Computed values

InAsS [P21/m] by BEEF-vdW (remark: without LO-TO splitting) -> maximum zone-center phonon frequency (no LO-TO splitting) 277 cm⁻¹
strontium disulfide [I4/mcm] by r2SCAN (remark: without LO-TO splitting) -> maximum zone-center phonon frequency (no LO-TO splitting) 485 cm⁻¹ [observed: SrS2 (C2/c): highest zone-centre phonon 474 cm⁻¹ (nanostructure, Raman)]
AgLaMg2 [F-43m] by PBEsol (remark: without LO-TO splitting) -> maximum zone-center phonon frequency (no LO-TO splitting) 222 cm⁻¹
Ca2CdZnTe2Se2 [Pmm2] by MACE-MPA-0+D3(BJ) (machine-learned potential) (remark: without LO-TO splitting) -> maximum zone-center phonon frequency (no LO-TO splitting) 235 cm⁻¹
B6P2AsSb3 [P3m1] by optPBE-vdW (remark: without LO-TO splitting) -> maximum zone-center phonon frequency (no LO-TO splitting) 728 cm⁻¹
Cu3AsSe4 [P-43m] by LDA (remark: without LO-TO splitting) -> maximum zone-center phonon frequency (no LO-TO splitting) 230 cm⁻¹
Fe2CaSi2 [I4/mmm], +2% axial strain along [100] at fixed cross-section by PET-OMat-S (machine-learned potential) (remark: without LO-TO splitting) -> maximum zone-center phonon frequency (no LO-TO splitting) 394 cm⁻¹
bismuth oxyselenide [I4/mmm] by LDA (remark: without LO-TO splitting) -> maximum zone-center phonon frequency (no LO-TO splitting) 444 cm⁻¹
PdSr2O4 [Cmmm] by r2SCAN (remark: without LO-TO splitting) -> maximum zone-center phonon frequency (no LO-TO splitting) 504 cm⁻¹
AuNaP2 [Cm] by PBEsol (remark: doubtful; without LO-TO splitting) -> maximum zone-center phonon frequency (no LO-TO splitting) 475 cm⁻¹
dinickel silicide [Fm-3m] by PBEsol (remark: without LO-TO splitting) -> maximum zone-center phonon frequency (no LO-TO splitting) 406 cm⁻¹
TaScBa2O6 [Fm-3m], cell parameters taken from Ba2FeTaO6 by HSE06 (remark: without LO-TO splitting) -> maximum zone-center phonon frequency (no LO-TO splitting) 876 cm⁻¹
AuCd-type PtMo, shear strain of +1.2% between the [010] and [001] directions by HISS (remark: without LO-TO splitting) -> maximum zone-center phonon frequency (no LO-TO splitting) 239 cm⁻¹
Zn4HgTe5 [R3m], +3% [1-100] uniaxial strain by PBEsol (remark: without LO-TO splitting) -> maximum zone-center phonon frequency (no LO-TO splitting) 193 cm⁻¹
HgBaSbH [P4/nmm] by HSE06 (remark: without LO-TO splitting) -> maximum zone-center phonon frequency (no LO-TO splitting) 716 cm⁻¹
ThSrBr6 [R-3] by PET-MAD-S 1.6 (machine-learned potential) (remark: without LO-TO splitting) -> maximum zone-center phonon frequency (no LO-TO splitting) 185 cm⁻¹
α-NaFeO2-type HfSrN2 by r2SCAN (remark: without LO-TO splitting) -> maximum zone-center phonon frequency (no LO-TO splitting) 619 cm⁻¹
Mg2SSe [R-3m], +0.5% biaxial strain in the (0001) plane by PBEsol (remark: without LO-TO splitting) -> maximum zone-center phonon frequency (no LO-TO splitting) 343 cm⁻¹
SrBa3C8 [C2], shear strain of +5.4% between the [100] and [010] directions by PBEsol (remark: without LO-TO splitting) -> maximum zone-center phonon frequency (no LO-TO splitting) 1866 cm⁻¹
PdSrTe [F-43m] by rVV10 (remark: without LO-TO splitting) -> maximum zone-center phonon frequency (no LO-TO splitting) 137 cm⁻¹
fluorite-type strontium bromide by revPBE0 (remark: without LO-TO splitting) -> maximum zone-center phonon frequency (no LO-TO splitting) 106 cm⁻¹
Hf3CN2 [P-62m] by PET-OMAD-S (machine-learned potential) (remark: without LO-TO splitting) -> maximum zone-center phonon frequency (no LO-TO splitting) 552 cm⁻¹
ZnRh2Ba2 [R-3m], -2.4% biaxial strain in (0001), no Poisson relaxation by PET-OMat-S (machine-learned potential) (remark: without LO-TO splitting) -> maximum zone-center phonon frequency (no LO-TO splitting) 228 cm⁻¹
tantalum pentoxide [Pmmn], (001)-plane biaxial strain: -1% by r2SCAN (remark: without LO-TO splitting) -> maximum zone-center phonon frequency (no LO-TO splitting) 1037 cm⁻¹
ZnMgLi2N2 [R3m], shear strain of +3% between the [11-20] and [1-100] directions by r2SCAN+D4 (remark: without LO-TO splitting) -> maximum zone-center phonon frequency (no LO-TO splitting) 574 cm⁻¹
BaAg2Sn2 [I4/mmm] by HSE06 (remark: without LO-TO splitting) -> maximum zone-center phonon frequency (no LO-TO splitting) 159 cm⁻¹
In2GaZnAu4Ba2 [C222], (001)-plane biaxial strain: +1% by r2SCAN (remark: without LO-TO splitting) -> maximum zone-center phonon frequency (no LO-TO splitting) 150 cm⁻¹
Ga5PAs4 [I-4m2], (001)-plane biaxial strain: +1.6% by GFN1-xTB (tight binding) (remark: without LO-TO splitting) -> maximum zone-center phonon frequency (no LO-TO splitting) 304 cm⁻¹
SnNiLuLi [F-43m] by MACE-MPA-0 (machine-learned potential) (remark: without LO-TO splitting) -> maximum zone-center phonon frequency (no LO-TO splitting) 418 cm⁻¹
Hf2SnS4Se2 [Cm] by rVV10 (remark: without LO-TO splitting) -> maximum zone-center phonon frequency (no LO-TO splitting) 306 cm⁻¹
In4AsP3 [Pm-3m], +1% [110] uniaxial strain by HSE06 (remark: without LO-TO splitting) -> maximum zone-center phonon frequency (no LO-TO splitting) 260 cm⁻¹
SnLaMg [I4/mmm] by r2SCAN (remark: without LO-TO splitting) -> maximum zone-center phonon frequency (no LO-TO splitting) 223 cm⁻¹